1. CrGeF7 (space group Imma): the learned potential PET-OMATPES, at its own relaxed structure and not DFT's volume V after geometry optimisation with a machine-learned force field 13.00 Å^3/atom, E_f (MLIP energies, MLIP-relaxed geometries) -2.794 eV/atom, ΔE_MLIP vs. competing phases (all phases MLIP-relaxed) -3 meV per atom
2. Hf6Ir16Si7 (space group Fm-3m): the learned potential PET-MAD, at its own relaxed structure and not DFT's volume V after geometry optimisation with a machine-learned force field 15.05 Å^3/atom, E_f (MLIP energies, MLIP-relaxed geometries) -0.933 eV/atom, ΔE_MLIP vs. competing phases (all phases MLIP-relaxed) 37 meV per atom
3. Pa6UHf2P (space group P-6m2): the learned potential PET-OMATPES, at its own relaxed structure and not DFT's volume V after geometry optimisation with a machine-learned force field 23.45 Å^3/atom, E_f (MLIP energies, MLIP-relaxed geometries) -0.174 eV/atom, ΔE_MLIP vs. competing phases (all phases MLIP-relaxed) 150 meV per atom
4. ThVF6 (space group Fm-3m): the learned potential PET-OMATPES, at its own relaxed structure and not DFT's volume V after geometry optimisation with a machine-learned force field 19.82 Å^3/atom, E_f (MLIP energies, MLIP-relaxed geometries) -3.829 eV/atom, ΔE_MLIP vs. competing phases (all phases MLIP-relaxed) 90 meV per atom
5. LiLuZn2O4 (space group R3m): the learned potential PET-MAD, at its own relaxed structure and not DFT's volume V after geometry optimisation with a machine-learned force field 12.12 Å^3/atom, E_f (MLIP energies, MLIP-relaxed geometries) -2.375 eV/atom, ΔE_MLIP vs. competing phases (all phases MLIP-relaxed) 54 meV per atom
6. Sc2Ti2B5C (space group P-3m1): the learned potential PET-MAD, at its own relaxed structure and not DFT's volume V after geometry optimisation with a machine-learned force field 10.31 Å^3/atom, E_f (MLIP energies, MLIP-relaxed geometries) -0.970 eV/atom, ΔE_MLIP vs. competing phases (all phases MLIP-relaxed) 15 meV per atom
7. Mo3Te4S2 (space group P31m): the learned potential PET-MAD, at its own relaxed structure and not DFT's volume V after geometry optimisation with a machine-learned force field 24.28 Å^3/atom, E_f (MLIP energies, MLIP-relaxed geometries) -0.409 eV/atom, ΔE_MLIP vs. competing phases (all phases MLIP-relaxed) 127 meV per atom
8. Cs3NiO6 (space group P-1): the learned potential PET-OMATPES, at its own relaxed structure and not DFT's volume V after geometry optimisation with a machine-learned force field 22.25 Å^3/atom, E_f (MLIP energies, MLIP-relaxed geometries) -1.074 eV/atom, ΔE_MLIP vs. competing phases (all phases MLIP-relaxed) 19 meV per atom
9. RbMnHCl2 (space group P4/mmm): the learned potential PET-OMATPES, at its own relaxed structure and not DFT's volume V after geometry optimisation with a machine-learned force field 21.30 Å^3/atom, E_f (MLIP energies, MLIP-relaxed geometries) -1.367 eV/atom, ΔE_MLIP vs. competing phases (all phases MLIP-relaxed) 92 meV per atom
10. MnAlSi (space group P4/nmm): the learned potential PET-OMATPES, at its own relaxed structure and not DFT's volume V after geometry optimisation with a machine-learned force field 13.90 Å^3/atom, E_f (MLIP energies, MLIP-relaxed geometries) -0.315 eV/atom, ΔE_MLIP vs. competing phases (all phases MLIP-relaxed) 16 meV per atom
11. KNa2GdBi2 (space group P-3m1): the learned potential PET-OMATPES, at its own relaxed structure and not DFT's volume V after geometry optimisation with a machine-learned force field 32.41 Å^3/atom, E_f (MLIP energies, MLIP-relaxed geometries) -0.640 eV/atom, ΔE_MLIP vs. competing phases (all phases MLIP-relaxed) 84 meV per atom
12. NbVB2O6 (space group R-3): the learned potential PET-OMATPES, at its own relaxed structure and not DFT's volume V after geometry optimisation with a machine-learned force field 9.83 Å^3/atom, E_f (MLIP energies, MLIP-relaxed geometries) -2.509 eV/atom, ΔE_MLIP vs. competing phases (all phases MLIP-relaxed) 31 meV per atom
13. YSnAsP (space group P4/nmm): the learned potential PET-MAD, at its own relaxed structure and not DFT's volume V after geometry optimisation with a machine-learned force field 24.00 Å^3/atom, E_f (MLIP energies, MLIP-relaxed geometries) -0.884 eV/atom, ΔE_MLIP vs. competing phases (all phases MLIP-relaxed) 91 meV per atom
14. RbGa4As2 (space group I4/mmm): the learned potential PET-MAD, at its own relaxed structure and not DFT's volume V after geometry optimisation with a machine-learned force field 25.47 Å^3/atom, E_f (MLIP energies, MLIP-relaxed geometries) -0.304 eV/atom, ΔE_MLIP vs. competing phases (all phases MLIP-relaxed) 82 meV per atom
15. ScCrIrO6 (space group P-31c): the learned potential PET-OMATPES, at its own relaxed structure and not DFT's volume V after geometry optimisation with a machine-learned force field 10.98 Å^3/atom, E_f (MLIP energies, MLIP-relaxed geometries) -2.032 eV/atom, ΔE_MLIP vs. competing phases (all phases MLIP-relaxed) 67 meV per atom
16. LiPtGe (space group P4/nmm): the learned potential PET-MAD, at its own relaxed structure and not DFT's volume V after geometry optimisation with a machine-learned force field 16.94 Å^3/atom, E_f (MLIP energies, MLIP-relaxed geometries) -0.564 eV/atom, ΔE_MLIP vs. competing phases (all phases MLIP-relaxed) 106 meV per atom
17. PdRhPI3 (space group C2/m): the learned potential PET-MAD, at its own relaxed structure and not DFT's volume V after geometry optimisation with a machine-learned force field 28.31 Å^3/atom, E_f (MLIP energies, MLIP-relaxed geometries) -0.360 eV/atom, ΔE_MLIP vs. competing phases (all phases MLIP-relaxed) 82 meV per atom
18. SrTa2As2O9 (space group R32): the learned potential PET-MAD, at its own relaxed structure and not DFT's volume V after geometry optimisation with a machine-learned force field 13.85 Å^3/atom, E_f (MLIP energies, MLIP-relaxed geometries) -2.469 eV/atom, ΔE_MLIP vs. competing phases (all phases MLIP-relaxed) 103 meV per atom
19. Cs3Pb2F11 (space group I4/mmm): the learned potential PET-MAD, at its own relaxed structure and not DFT's volume V after geometry optimisation with a machine-learned force field 22.86 Å^3/atom, E_f (MLIP energies, MLIP-relaxed geometries) -2.567 eV/atom, ΔE_MLIP vs. competing phases (all phases MLIP-relaxed) 10 meV per atom
20. TbRh3Ge4 (space group C2/m): the learned potential PET-OMat, at its own relaxed structure and not DFT's volume V after geometry optimisation with a machine-learned force field 17.62 Å^3/atom, E_f (MLIP energies, MLIP-relaxed geometries) -0.582 eV/atom, ΔE_MLIP vs. competing phases (all phases MLIP-relaxed) 114 meV per atom
21. Tl2PdI4 (space group P21/c): the learned potential PET-MAD, at its own relaxed structure and not DFT's volume V after geometry optimisation with a machine-learned force field 37.71 Å^3/atom, E_f (MLIP energies, MLIP-relaxed geometries) -0.536 eV/atom, ΔE_MLIP vs. competing phases (all phases MLIP-relaxed) 32 meV per atom
22. Ca5Rh9Pb2B2 (space group P-6m2): the learned potential PET-MAD, at its own relaxed structure and not DFT's volume V after geometry optimisation with a machine-learned force field 17.49 Å^3/atom, E_f (MLIP energies, MLIP-relaxed geometries) -0.581 eV/atom, ΔE_MLIP vs. competing phases (all phases MLIP-relaxed) -16 meV per atom
23. Fe2Se2O7 (space group P-1): the learned potential PET-OMATPES, at its own relaxed structure and not DFT's volume V after geometry optimisation with a machine-learned force field 16.63 Å^3/atom, E_f (MLIP energies, MLIP-relaxed geometries) -1.086 eV/atom, ΔE_MLIP vs. competing phases (all phases MLIP-relaxed) 62 meV per atom
24. CaO2H2 (space group Pca21): the learned potential PET-MAD, at its own relaxed structure and not DFT's volume V after geometry optimisation with a machine-learned force field 9.46 Å^3/atom, E_f (MLIP energies, MLIP-relaxed geometries) -1.979 eV/atom, ΔE_MLIP vs. competing phases (all phases MLIP-relaxed) 43 meV per atom [experiment: CaO2H2 (portlandite, P-3m1): formation enthalpy -985.2 kJ/mol (298.15 K); CaO2H2 (P-3m1): volume 10.96 Å³/atom (diffraction)]
25. Cs2NaLaAs2 (space group Ibam): the learned potential PET-MAD, at its own relaxed structure and not DFT's volume V after geometry optimisation with a machine-learned force field 38.34 Å^3/atom, E_f (MLIP energies, MLIP-relaxed geometries) -0.921 eV/atom, ΔE_MLIP vs. competing phases (all phases MLIP-relaxed) -1 meV per atom
26. K2Cu5S5 (space group P3m1): the learned potential PET-MAD, at its own relaxed structure and not DFT's volume V after geometry optimisation with a machine-learned force field 18.91 Å^3/atom, E_f (MLIP energies, MLIP-relaxed geometries) -0.555 eV/atom, ΔE_MLIP vs. competing phases (all phases MLIP-relaxed) 80 meV per atom
27. Ru2IrZn5 (space group Pnma): the learned potential PET-MAD, at its own relaxed structure and not DFT's volume V after geometry optimisation with a machine-learned force field 13.47 Å^3/atom, E_f (MLIP energies, MLIP-relaxed geometries) -0.079 eV/atom, ΔE_MLIP vs. competing phases (all phases MLIP-relaxed) 146 meV per atom
28. TiNi3P (space group P4/nmm): the learned potential PET-OMATPES, at its own relaxed structure and not DFT's volume V after geometry optimisation with a machine-learned force field 11.69 Å^3/atom, E_f (MLIP energies, MLIP-relaxed geometries) -0.624 eV/atom, ΔE_MLIP vs. competing phases (all phases MLIP-relaxed) 72 meV per atom
29. MoP2O8 (space group Cm): the learned potential PET-MAD, at its own relaxed structure and not DFT's volume V after geometry optimisation with a machine-learned force field 13.95 Å^3/atom, E_f (MLIP energies, MLIP-relaxed geometries) -2.125 eV/atom, ΔE_MLIP vs. competing phases (all phases MLIP-relaxed) 47 meV per atom
30. cesium auride (CsAu) (space group F-43m): the learned potential PET-MAD, at its own relaxed structure and not DFT's volume V after geometry optimisation with a machine-learned force field 65.47 Å^3/atom, E_f (MLIP energies, MLIP-relaxed geometries) -0.124 eV/atom, ΔE_MLIP vs. competing phases (all phases MLIP-relaxed) 221 meV per atom [experiment: CsAu (Pm-3m): volume 38.60 Å³/atom (293 K, diffraction)]
31. Hf4HgF2 (space group P-3m1): the learned potential PET-MAD, at its own relaxed structure and not DFT's volume V after geometry optimisation with a machine-learned force field 18.76 Å^3/atom, E_f (MLIP energies, MLIP-relaxed geometries) -1.420 eV/atom, ΔE_MLIP vs. competing phases (all phases MLIP-relaxed) 108 meV per atom
32. KSb4F13 (space group I4): the learned potential PET-MAD, at its own relaxed structure and not DFT's volume V after geometry optimisation with a machine-learned force field 16.63 Å^3/atom, E_f (MLIP energies, MLIP-relaxed geometries) -2.504 eV/atom, ΔE_MLIP vs. competing phases (all phases MLIP-relaxed) 77 meV per atom [experiment: KSb4F13 (I4/m): volume 16.42 Å³/atom (diffraction)]